Computed values

| crystal | symmetry | system | experiment | method | calculated minimum vertical band gap [eV] |
|---|---|---|---|---|---|
| tetragonal AgAlTe2 (silver aluminium telluride) | I-42d | - | band gap 2.27 eV (chalcopyrite, direct) | GLLB-SC | 2.280 |
| hawleyite (cadmium(II) sulfide) | - | - | band gap 2.42 eV (sphalerite, 298 K) | DFT-PBEsol | 1.008 |
| LiI | Fm-3m | +1.5% biaxial strain in the (001) plane, other dimensions held | unstrained LiI (Fm-3m): band gap 6.0 eV | GW (G0W0 from PBE) | 5.963 |
| rhombohedral NaNCO | R3m | - | - | DFT-HSE06 | 6.171 |
| cubic strontium fluoride | - | -0.75% biaxial strain in the (110) plane | - | GW (G0W0 from PBEsol) | 10.38 |
| zinc-blende ZnSe | F-43m | +1.5% biaxial strain in the (001) plane | unstrained ZnSe (F-43m): band gap 2.67 eV (300 K, direct) | PBE0@PBE | 2.985 |
| CdCl2-type cadmium(II) bromide | R-3m | - | band gap 4.5 eV | r2SCAN+D3(BJ) | 3.546 |
| rhombohedral potassium yttrium telluride KYTe2 | R-3m | - | - | GW (G0W0 from PBEsol) | 3.215 |
| trigonal CdAs2O6 (cadmium metaarsenate) | P-31m | - | - | DFT-r2SCAN | 3.148 |
| 2H-silicon carbide | P63mc | +1.6% biaxial strain in the (0001) plane, other dimensions held | unstrained SiC (cubic, F-43m): smallest direct gap 6.0 eV (300 K) | GFN1-xTB (tight binding) | 4.246 |
| rhombohedral LiNO3 (lithium nitrate) | R-3c | - | - | HSE06@PBE | 5.587 |
| defect chalcopyrite HgAl2Se4 | I-4 | - | - | HSE06@PBE | 2.399 |
| wurtzite cadmium selenide | P63mc | at 4 GPa | CdSe (hexagonal, P63mc) at ambient pressure: band gap 1.7 eV | HSE06@PBE | 1.602 |
| tetragonal magnesium mercury sulfide MgHg2S3 | I-4m2 | - | - | HSE06@PBE | 1.456 |
| CdTe (cadmium telluride) | - | +2% biaxial strain in the (001) plane, other dimensions held | unstrained CdTe (cubic, F-43m): band gap 1.44 eV (direct) | LAK | 0.935 |
| trigonal strontium magnesium nitride SrMg2N2 | P-3m1 | - | - | B3LYP | 3.545 |
| cubic Cs2AgAsBr6 | Fm-3m | - | - | DFT-PBEsol | 1.785 |
| ZnO (zinc(II) oxide) | - | +3.6% biaxial strain in the (0001) plane, other dimensions held | unstrained ZnO (P63mc): band gap 3.28 eV (powder, 300 K, photoluminescence) | HSE06@PBE | 2.412 |
| AlH3 | R-3c | +1.5% biaxial strain in the (0001) plane | unstrained AlH3 (R-3c): optical gap 3.72 eV (powder, UV-vis diffuse reflectance absorption edge) | DFT-PBE | 2.132 |
| hexagonal lithium peroxide | - | -3% biaxial strain in the (11-20) plane | unstrained LiO (P63/mmc): optical gap 3.0 eV (powder, 295 K, UV/Vis diffuse reflectance) | HSE06@PBE | 4.601 |
| rhombohedral ordered Sc0.25In0.5Ga0.25N | R-3m | - | - | DFT-PBEsol | 1.264 |
| marcasite-type iron diselenide | - | -2% uniaxial strain along [001] | - | HSEsol | 1.929 |
| SrZn2P2 | P-3m1 | - | smallest direct gap 1.89 eV (powder, diffuse reflectance) | TASK | 1.842 |
| antifluorite lithium telluride | - | - | - | HSE06@PBE | 4.040 |